LDA predicts that Nb2TiCN2 [I4/mmm, no. 139] has a density of states within about 0.2 eV of the Fermi level of 0.352 states/eV per atom.
r²SCAN predicts that Zr2N2O [I4/mmm, no. 139] (remark: doubtful) has a mean electron mass of 0.37 electron masses.
PBEsol predicts that IrTa2 [I4/mmm, no. 139] (remark: without LO-TO splitting) has a top optical phonon of 187 cm⁻¹.
HSE06 gives NbTaMoC3 [P-3m1, no. 164] a bulk modulus of 350 GPa.
Experimentally, PtS2 (P-3m1) has a formation enthalpy of -110 kJ/mol (298 K, thermochemical tables). LDA gives PtS2 [P63mc, no. 186] (remark: doubtful: it includes the strain energy of another functional's geometry) an energy of formation of -0.5 eV per atom.
PET-OMat-S (machine-learned potential) gives Ag2Hf [P4/nmm, no. 129] (under 7.5 GPa pressure) (remark: without LO-TO splitting) a top optical phonon of 179 cm⁻¹.
HSE06 predicts that AlGa3Sb3P [R3m] has an energy of formation of -0.3 eV per atom.
PET-OMAD-S (machine-learned potential) predicts that MgRh2Ca2 [Immm, no. 71] has a volume of 21 Å³ per atom.